Simulation summary

| compound | space group | case | experiment | theory | result |
|---|---|---|---|---|---|
| C27H20OS2 | P-1 | - | - | HSE06+D3 | density 1.348 g cm⁻³; mean NN distance 1.171 Å; a-axis lattice constant 7.920 Å; length of lattice vector b 11.03 Å; unit-cell parameter c 12.95 Å; ⟨d⟩ from the S site to its 2 NNs 1.767 Å |
| B-Ta2O5 | C2/c | +1.5% biaxial strain in the (001) plane | unstrained Ta2O5 (Amm2): band gap 4.0 eV (powder, diffuse reflectance) | GW (G0W0 from r2SCAN) | calculated smallest valence-to-conduction band gap at the same k-point 4.714 eV |
| Zr₃MoSe₂Te₆ | P2/m | - | - | r2SCAN+rVV10 | ⟨d⟩ from the Mo site to its 6 NNs 2.797 Å |
| HfFe5 | F-43m | - | - | DFT (PBEsol) | density of electronic states g(E) within roughly 0.2 eV on either side of the Fermi level 0.889 states/eV per atom; DOS spin polarization near EF -22.65 %; G_VRH 89.95 GPa; isotropic Young's modulus in the Voigt–Reuss–Hill (VRH) scheme 232.9 GPa; elastic tensor component C11 290.8 GPa; elastic tensor component C12 138.2 GPa |